trigonal ordered Cd0.375Hg0.25Zn0.375S (space group P3m1, No. 156), at 4.5 GPa by HSE06 hybrid DFT => volume 22 Å3/atom
orthorhombic ordered Ga0.25Al0.75P0.75Sb0.25 (space group Pmm2, No. 25) by GGA-PBEsol => volume 22 Å3/atom
tetragonal BSi2P (space group I-42d, No. 122), at 6 GPa by HSE06 hybrid DFT => volume 14 Å3/atom
rhombohedral Pd2CuSn4 (space group R-3m, No. 166), at 3 GPa by GGA-PBEsol => volume 20 Å3/atom
tetragonal BaMgPd2Zn (space group I-4m2, No. 119) by GGA-PBEsol => volume 21 Å3/atom
tetragonal W8Al3B (space group P422, No. 89) by HSE06 hybrid DFT => volume 14 Å3/atom
trigonal NbPt2Se3Te3 (space group P3m1, No. 156) by rVV10 => volume 25 Å3/atom
KLi2As (space group R-3m) by vdW-DF2 => volume 25 Å3/atom
rocksalt SnTe (space group Fm-3m, No. 225), (111) plane strained biaxially by +1% by N12 => volume 32 Å3/atom; vs experimental value: unstrained SnTe (Fm-3m): volume = 31.11 Å³/atom (diffraction)
monoclinic Ag2CS3 (space group P21/m, No. 11) by rVV10 => volume 21 Å3/atom
tetragonal TiWC (space group I41md, No. 109) by GGA-PBEsol => volume 12 Å3/atom
orthorhombic Ga4PAs2Bi (space group Amm2, No. 38) by DFT-LDA => volume 24 Å3/atom